Within LDA, Pt2InAs (Pmn21) is found to have a volume of 17.5 Å³ per atom. caesium peroxide (CsO) (Immm) was studied in PBE+D3(BJ), where its volume equals 26.4 Å³ per atom. Experiment gives it a volume of 26.11 Å³/atom (diffraction).